{"formula": "sodium yttrium oxide", "sg": "R-3m, no. 166", "xc": "hybrid DFT (HSE06)", "calculated minimum direct band gap [eV]": 6.06}
{"formula": "lutetium oxychloride", "sg": "P4/nmm, no. 129", "xc": "hybrid DFT (HSE06)", "calculated minimum direct band gap [eV]": 6.48}
{"formula": "AgPbOBr", "sg": "P4/nmm, no. 129", "xc": "HSE06+D3", "calculated minimum direct band gap [eV]": 1.26, "ρ [g/cm³]": 6.74, "E_hull (compound itself excluded from the hull) [meV per atom]": 99}
{"formula": "aluminum antimonate", "sg": "Cmmm, no. 65", "xc": "hybrid DFT (HSE06)", "calculated minimum direct band gap [eV]": 3.47}
{"formula": "PbFCl-type lanthanum fluorosulfide", "xc": "hybrid DFT (HSE06)", "calculated minimum direct band gap [eV]": 2.39, "observed": "band gap 2.8 eV (optical absorption edge)"}
{"formula": "Mg2Au3PaO6", "sg": "P6322", "xc": "hybrid DFT (HSE06)", "calculated minimum direct band gap [eV]": 3.10}
{"formula": "MnBrCl", "sg": "C2/m, no. 12", "xc": "r2SCAN+rVV10", "calculated minimum direct band gap [eV]": 2.85}
{"formula": "strontium gallium tantalate", "sg": "I4/m, no. 87", "xc": "hybrid DFT (HSE06)", "calculated minimum direct band gap [eV]": 5.69}
{"formula": "Rb2HgO2", "sg": "I4/mmm, no. 139", "xc": "hybrid DFT (HSE06)", "calculated minimum direct band gap [eV]": 3.65}
{"formula": "BiSbBr6", "sg": "R3, no. 146", "xc": "HSE06+D3", "calculated minimum direct band gap [eV]": 3.13, "ρ [g/cm³]": 5.05}
{"formula": "KSO3Cl", "sg": "P21/m", "xc": "hybrid DFT (HSE06)", "calculated minimum direct band gap [eV]": 6.30}
{"formula": "cubic lithium bismuthide", "xc": "hybrid DFT (HSE06)", "calculated minimum direct band gap [eV]": 1.63}
{"formula": "LiPmF4", "sg": "I41/a", "xc": "DFT (r2SCAN)", "remark": "4f levels left out", "calculated minimum direct band gap [eV]": 8.68}
{"formula": "Ba2Mg2Bi2O", "sg": "I4/mmm", "xc": "hybrid DFT (HSE06)", "calculated minimum direct band gap [eV]": 0.49}
{"formula": "TlScF6", "sg": "R-3, no. 148", "xc": "hybrid DFT (HSE06)", "calculated minimum direct band gap [eV]": 6.00}
{"formula": "Ag2ZnCl4", "sg": "Fddd, no. 70", "xc": "hybrid DFT (HSE06)", "calculated minimum direct band gap [eV]": 3.67}